PBEsol gives LaZn3In (No. 107) an elastic stiffness constant C33 of 98.01 GPa, an elastic stiffness constant C44 of 29.75 GPa, a polycrystalline Poisson's ratio ν (Hill average) of 0.314, a longitudinal sound speed in the polycrystalline material of 3.994 km s⁻¹, a polycrystalline transverse sound velocity of 2.081 km s⁻¹ and a Debye characteristic temperature from elastic data of 253.0 K.
r2SCAN predicts that 2H-YCuO2 (No. 194) (uniaxially strained by +1.6% along [0001]) has a cell volume per atom of 15.4 Å^3/atom.
PBEsol gives MAX-phase Zr2InN (uniaxially strained by +0.75% along [0001]) a DOS near EF (about ±0.2 eV) of 0.400 states/eV per atom, a total energy per atom referenced to zero strain of 0.473 meV/atom and a uniaxial stress (tension positive) of 1.305 GPa.
PBEsol gives Ca2Bi2O7 (No. 12) a cell volume per atom of 17.4 Å^3/atom.
r2SCAN gives TaNiCuAl (No. 216) a lowest optical phonon frequency at Γ (imaginary shown as negative) of 146.2 cm^-1.
r2SCAN+D3(BJ) gives Ga2TeSe (No. 187) a lowest optical phonon frequency at Γ (imaginary shown as negative) of 18.19 cm^-1.
LDA gives Ta3HfC4 (Pmmm) a DOS near EF (about ±0.2 eV) of 0.314 states/eV per atom.
HSE06 predicts that TiNb2CN2 (No. 164) has an elastic stiffness constant C33 of 543.4 GPa, an elastic stiffness constant C44 of 227.3 GPa, a polycrystalline Poisson's ratio ν (Hill average) of 0.236, a longitudinal sound speed in the polycrystalline material of 8.990 km s⁻¹, a polycrystalline transverse sound velocity of 5.286 km s⁻¹ and a Debye characteristic temperature from elastic data of 801.0 K.
PBEsol gives Au2In (No. 63) a lowest optical phonon frequency at Γ (imaginary shown as negative) of -32.20 cm^-1.
HSE06+BSE predicts that wurtzite GaN has a n(589 nm) with excitonic effects of 2.462. When it is measured, the refractive index is 2.33 (hexagonal, at 1240 nm, at 1 eV).
PBEsol gives Ca2BaTe3 (No. 164) a cell volume per atom of 34.6 Å^3/atom.
PBEsol gives rhombohedral Al4C3 (+3.6% [0001]/[11-20] shear strain) a total energy per atom referenced to zero strain of 4.874 meV/atom and a shearing stress (τ) of 3.777 GPa.
HSEsol gives Mg2HgZn2O5 (No. 160) (at p = 6 GPa) a calculated band gap of 1.13 eV.
PET-OMAD-S (machine-learned potential) gives MgHfIrAl (No. 216) a lowest optical phonon frequency at Γ (imaginary shown as negative) of 128.0 cm^-1.
HSE06 predicts that YAgAl (P-6m2) (remark: doubtful: it includes the strain energy of another functional's geometry) has a ΔEf of -0.47 eV per atom.
HLE16 predicts that Ga3Al2P5 (No. 160) has a calculated band gap of 2.44 eV.
r2SCAN predicts that CuAu2SbSe4 (No. 82) has a ΔEf of -0.06 eV per atom.
r2SCAN predicts that La3LuS4F4 (No. 44) has a cell volume per atom of 18.7 Å^3/atom.
HSE06 predicts that orthorhombic tridymite (SiO2) (No. 20) ((001) plane strained biaxially by +1%) has a calculated Eg^dir of 7.350 eV. As measured, unstrained SiO2 (P42/mnm) has an optical gap of 8.75 eV (single crystal, 290 K, optical absorption threshold).
r2SCAN predicts that MnRuSn4 (I422) has a ρ_calc of 8.745 g/cm^3, an average nearest-neighbour interatomic distance of 2.802 Å, an avg. distance from Mn to its 10 NNs of 2.816 Å and an avg. distance from Ru to its 10 NNs of 2.816 Å.
PBEsol predicts that MgZnSi2As4 (No. 82) has a cell volume per atom of 22.3 Å^3/atom.
r2SCAN+D3(BJ) gives La2Y2TeSe3At4 (No. 8) an avg. distance from La to its 4 NNs of 3.005 Å and an avg. distance from Y to its 4 NNs of 2.907 Å.
PBEsol predicts that MoN2 (No. 187) ((0001) plane strained biaxially by +0.75%) has a cell volume per atom of 9.4 Å^3/atom.
HSE06 predicts that MgHg2S3 (No. 9) has a calculated band gap of 1.60 eV.